Calculated properties

HfNb2Re in Immm by r²SCAN → bulk elastic modulus 191 GPa
PtS in R-3m by r2SCAN+rVV10 → mean atomic volume 18 Å³/atom [observed: PtS (P42/mmc): volume = 18.36 Å³/atom (diffraction)]
(010) olivine-type LiScSiO4 surface by r²SCAN (remark: may be polar) → surface energy 1.5 J m⁻²
ZrSnO3 in R-3 by G₀W₀@r2SCAN (with r2SCAN's spin-orbit coupling added) → calculated direct bandgap Eg,dir (G0W0 with SOC) 4.42 eV, calculated direct QP gap minus fundamental QP gap (G_0W_0, SOC included) 0.90 eV